DFT results

Within HSE06@PBE, Mg2Te3O8 (C2/c) is found to have a calculated band gap of 4.74 eV.
rhombohedral ordered Ge0.6Si0.4 (#166) (ε_biax = +2.4% in the (0001) plane) was studied in GGA-PBEsol, where its strain normal to the (0001) plane equals -0.889 %.
Within GGA-PBE, monoclinic MgTiO3 (#15) (remark: doubtful: it includes the strain energy of another functional's geometry) is found to have a formation energy of -2.90 eV/atom. When MgTiO3 (R-3) is measured, the formation enthalpy is -1570 kJ/mol (298 K, Kubaschewski's thermochemical tables).
Within WC, monoclinic Ta2NbN3 (#8) is found to have a density of states within about 0.2 eV of the Fermi level of 0.052 states/eV per atom.
Within GGA-PBEsol, tetragonal MnAl2Te4 (#121) is found to have a hole mass (harmonic mean over directions) of 0.702 m_e and a largest spin moment on one atom of 4.120 μB.
Within GGA-PBE, cubic BaSe (#225) (keeping the BaTe lattice) is found to have a shear modulus (Hill average) of 13.22 GPa, a Young's modulus (Hill average) of 30.58 GPa, an elastic constant C11 of 27.87 GPa, an elastic constant C12 of 8.31 GPa and an elastic constant C44 of 16.19 GPa.
Within GGA-PBE, β-Pd3Mg (remark: without LO-TO splitting) is found to have a highest zone-center phonon of 246 cm-1.
Within MACE-MPA-0 (machine-learned potential), hexagonal CoCu (#194) (ε_biax = +1.5% in the (0001) plane) is found to have an energy relative to the unstrained cell of 6.436 meV/atom and a mean in-plane stress, positive in tension of 5.772 GPa.
trigonal Zn2BiBr (#156) was studied in DFT-LDA, where its calculated band gap equals 0.00 eV.
Within GGA-PBE, orthorhombic Ta2ZnSn (#47) ((001) biaxial strain, ε∥ = +1.6%, ε⊥ = 0) is found to have a lowest optical phonon at the zone centre (negative if imaginary) of -55.52 cm⁻¹.
CoNi2Cu3Sn2 (Pm) was studied in PW91, where its density of states within about 0.2 eV of the Fermi level equals 0.597 states/eV per atom.
Within rSCAN, orthorhombic Fe3NiB2 (#63) (ε_biax = +2% in the (001) plane) is found to have a calculated band gap of 0.00 eV.
tetragonal ordered InP0.5As0.5 (#115) was studied in SCAN, where its calculated band gap equals 0.46 eV.
Within PET-MAD-S 1.6 (machine-learned potential), orthorhombic ordered W0.25Mo0.75 (#51) is found to have a shear modulus (Hill average) of 104.3 GPa and a Young's modulus (Hill average) of 265.0 GPa.
hexagonal ordered W0.5Mo0.5S2 (#187) was studied in r2SCAN+D3(BJ)-ATM, where its volume equals 18.2 Å³/atom.
Within HSE06@PBE, trigonal Hf2Si3C5 (#156) (ε_biax = +2% in the (11-20) plane) is found to have a calculated smallest direct gap of 1.968 eV.
Within GGA-PBEsol, delafossite PtCoO2 (at a pressure of 3 GPa) is found to have a lattice constant a of 2.794 Å, a lattice constant c of 17.70 Å, a density of 11.90 g/cm³, a mean distance to the nearest neighbour of 1.906 Å, a shortest distance from Co to its first shell of neighbours of 1.880 Å and a longest distance from Co to its first shell of neighbours of 1.880 Å. Measurements on PtCoO2 (delafossite, R-3m) at ambient pressure find a = 2.82, c = 17.8 Å.
Within GGA-PBE, Ti2AlN3 (P63mc) is found to have a lowest optical phonon at the zone centre (negative if imaginary) of 88.79 cm⁻¹.
hexagonal MnSe (#194) (uniaxial [0001] strain of +1%) was studied in GGA-PBE (remark: doubtful: so small a gap may close between the k-points), where its calculated band gap equals 0.02 eV. Measurements on unstrained MnSe (NaCl type, Fm-3m) find a band gap of 2.5 eV.
trigonal Co2NiSi6 (#164) was studied in vdW-DF-cx, where its density of states within about 0.2 eV of the Fermi level equals 0.234 states/eV per atom.
orthorhombic TiNbN2 (#74) was studied in r²SCAN, where its density equals 6.901 g/cm³, its mean distance to the nearest neighbour equals 2.142 Å, its lattice constant a equals 6.109 Å, its lattice constant b equals 8.665 Å, its lattice constant c equals 6.138 Å and its mean distance from the Ti site to its 6 nearest neighbours equals 2.143 Å.
SbAsNb2O8 (P1) was studied in DFT-LDA, where its hole mass (harmonic mean over directions) equals 0.954 m_e.
Within PET-MAD-S 1.6 (machine-learned potential), hexagonal ordered Ta0.5Nb0.5N (#187) (ε_biax = +3% in the (11-20) plane) (remark: without LO-TO splitting) is found to have a highest zone-center phonon of 600 cm-1.
cubic PbHfO3 (Pm-3m) (started as Pm-3m) was studied in HSE06@PBE, where its calculated band gap equals 3.52 eV. In the lab, PbHfO3 (perovskite, Pbam) shows a band gap of 3.4 eV (optical measurement).